{"compound": "InGa3P2Bi2", "space_group": "P-4m2", "method": "LDA", "E_form [eV/atom]": -0.06}
{"compound": "3R-silver indium oxide", "system": "under uniaxial strain of -2% in the [11-20] direction", "method": "r2SCAN", "remark": "without LO-TO splitting", "top zone-centre optical mode [cm-1]": 615, "lab value": "unstrained AgInO2 (3-layer polytype, R-3m): highest zone-centre phonon = 614 cm⁻¹ (powder, Raman)"}
{"compound": "MgCdZn2S4", "space_group": "I-4", "method": "r2SCAN+D3(BJ)", "E_form [eV/atom]": -1.15}
{"compound": "In5GaAs3PSb2", "space_group": "P1", "system": "-2.4% equibiaxial strain in (010)", "method": "r2SCAN", "strain energy [meV per atom]": 8.784, "half-trace of the in-plane stress tensor (compression negative) [GPa]": -2.075}
{"compound": "TiIrRuSn", "space_group": "I-4m2", "method": "LDA", "remark": "without LO-TO splitting", "top zone-centre optical mode [cm-1]": 246}
{"compound": "Mg2ZnBe3As3H3", "space_group": "R3", "method": "HSE06", "cell volume per atom [Å^3/atom]": 13.4}
{"compound": "MoCuAl4", "space_group": "I4/mmm", "system": "at the lattice parameters of TiCuAl4", "method": "PBEsol", "resistivity ρ at 300 K [micro-ohm cm]": 11.6}
{"compound": "YCuZn5", "space_group": "P4/mmm", "method": "PET-OMat-S (machine-learned potential)", "K0 [GPa]": 69}
{"compound": "Cd2Si2AsP3", "space_group": "C2", "method": "PET-MAD-S 1.6 (machine-learned potential)", "lowest optical phonon frequency at Γ (imaginary shown as negative) [cm-1]": 63.60}
{"compound": "HfZrZnIn", "space_group": "I4/mmm", "system": "at p = 5 GPa", "method": "rMS-RPBEl", "mean density of states in a window of roughly ±0.2 eV centred on EF [states/eV per atom]": 0.795}
{"compound": "Sc2SSe2", "space_group": "Immm", "system": "at 2 GPa", "method": "r2SCAN", "cell volume per atom [Å^3/atom]": 22.5}
{"compound": "Cd3ZnS3Te", "space_group": "Pm", "system": "+1% equibiaxial strain in (010)", "method": "HSE06", "longest S bond length in the first coordination shell [Å]": 2.585, "ε⊥ (normal to the (010) plane) [%]": -0.939}
{"compound": "K2PdSe2", "space_group": "Immm", "system": "at the lattice parameters of K2PdS2", "method": "HSE06@PBE", "computed bandgap [eV]": 1.55}
{"compound": "ZrNbN2", "space_group": "Pmma", "method": "PET-OMat-S (machine-learned potential)", "GH [GPa]": 136.6, "E_VRH [GPa]": 349.9, "Poisson's ratio (Voigt–Reuss–Hill average)": 0.280, "longitudinal sound speed in the polycrystalline material [km s⁻¹]": 7.647, "S-wave velocity of the polycrystalline material [km s⁻¹]": 4.226, "elastic Debye temperature θD [K]": 620.9}
{"compound": "MnNiPdS6", "space_group": "P312", "method": "PBEsol+DMFT", "remark": "not the ground state", "maximum dynamically screened moment of a d shell in the paramagnetic state [Bohr magnetons]": 3.154, "highest instantaneous on-site magnetic moment of the d electrons [Bohr magnetons]": 3.396}
{"compound": "molybdenum dinitride (MoN2)", "space_group": "Fd-3m", "method": "PET-MAD-S 1.6 (machine-learned potential)", "cell volume per atom [Å^3/atom]": 25.7}